Calculated properties

According to PBEsol, Y2Mn3CoSn4 (P-4m2) has a ΔE_f of -0.19 eV atom⁻¹.
At the mBEEF level, TaIrCo4 (F-43m) (remark: doubtful) shows a ΔE_f of -0.20 eV atom⁻¹.
According to r2SCAN, ZnNbVO6 (Cm) has a ΔE_f of -2.49 eV atom⁻¹.
According to optB88-vdW, GaAl3P2As2 (Cmm2) (remark: doubtful: it includes the strain energy of another functional's geometry) has a ΔE_f of -0.60 eV atom⁻¹.
At the BEEF-vdW level, TaRuCoAl (Pmmm) (remark: doubtful: it includes the strain energy of another functional's geometry) shows a ΔE_f of -0.45 eV atom⁻¹.
According to PBEsol, TiVGe (I4/mmm) has a ΔE_f of -0.63 eV atom⁻¹.
According to r2SCAN, MgFePdPt (Pmm2) has a ΔE_f of -0.49 eV atom⁻¹.
At the LDA level, C10Br22 (P-1) (remark: doubtful: it includes the strain energy of another functional's geometry) shows a ΔE_f of 0.08 eV atom⁻¹.
At the MACE-MPA-0 (machine-learned potential) level, Co2Rh4Ni5 (P-1) shows a ΔE_f of 0.04 eV atom⁻¹.
According to MACE-MPA-0 (machine-learned potential), Y6UO12 (R-3) has a ΔE_f of -3.70 eV atom⁻¹.
According to optB88-vdW, PbCdSn2Se4 (P-1) (remark: doubtful: it includes the strain energy of another functional's geometry) has a ΔE_f of -0.56 eV atom⁻¹.
At the r2SCAN level, BeZnGe2As4 (I-42m) shows a ΔE_f of -0.23 eV atom⁻¹.
At the RPA@r²SCAN level, LiMgPdPb (F-43m) (remark: doubtful: it includes the strain energy of another functional's geometry) shows a ΔE_f of -0.47 eV atom⁻¹.
According to optB86b-vdW, NiPtSi2 (Pmn21) (remark: doubtful: it includes the strain energy of another functional's geometry) has a ΔE_f of -0.56 eV atom⁻¹.
According to r2SCAN, TaC (P-62m) has a ΔE_f of -0.22 eV atom⁻¹. Experimentally, TaC (Fm-3m) has a formation enthalpy of -144.1 kJ/mol (compiled thermochemical value).
According to r²SCAN+rVV10, HfVS2Se2 (P-3m1) has a ΔE_f of -1.34 eV atom⁻¹.
At the LDA level, Au2SO3 (P21/c) (remark: doubtful: it includes the strain energy of another functional's geometry) shows a ΔE_f of -0.68 eV atom⁻¹.
According to MACE-MPA-0 (machine-learned potential), CsRbLi4As2 (Pmm2) has a ΔE_f of -0.57 eV atom⁻¹.
At the MACE-MPA-0 (machine-learned potential) level, Cr3GaN (Cmcm) shows a ΔE_f of -0.26 eV atom⁻¹.
At the BLYP level, BaZnGa2Cd (I-4m2) (remark: doubtful: it includes the strain energy of another functional's geometry) shows a ΔE_f of -0.37 eV atom⁻¹.
According to PET-OMat-S (machine-learned potential), VZrS4 (I-4) has a ΔE_f of -0.90 eV atom⁻¹.
According to PET-OMat-S (machine-learned potential), Nb2Mo5Co (Pmmm) has a ΔE_f of 0.00 eV atom⁻¹.
At the rev-vdW-DF2 level, Sb2As2Se3Te3 (R3m) shows a ΔE_f of -0.13 eV atom⁻¹.
At the r2SCAN level, MnPb3S2Te2 (R-3m) shows a ΔE_f of -0.57 eV atom⁻¹.
According to MACE-MPA-0 (machine-learned potential), La2Y2PtCu3 (Cm) has a ΔE_f of -0.47 eV atom⁻¹.
At the LDA level, TiCr2Pd9 (P4/mmm) (remark: doubtful: it includes the strain energy of another functional's geometry) shows a ΔE_f of -0.22 eV atom⁻¹.
At the SevenNet-l3i5+D3(BJ) (machine-learned potential) level, In2SbAs (P-4m2) shows a ΔE_f of -0.09 eV atom⁻¹.
At the r2SCAN level, Sn2MnReO6 (Fm-3m) (remark: doubtful) shows a ΔE_f of -1.40 eV atom⁻¹.
According to PBEsol, MnCo3 (P4/mmm) has a ΔE_f of 0.08 eV atom⁻¹.
At the PBE level, Mg4TbNi4Al4 (I4/mmm) shows a ΔE_f of -0.29 eV atom⁻¹.
At the HSE06 level, PdAu4 (Immm) (remark: doubtful: it includes the strain energy of another functional's geometry) shows a ΔE_f of -0.08 eV atom⁻¹.
At the r2SCAN level, Pb3Ge5 (R3m) shows a ΔE_f of 0.19 eV atom⁻¹.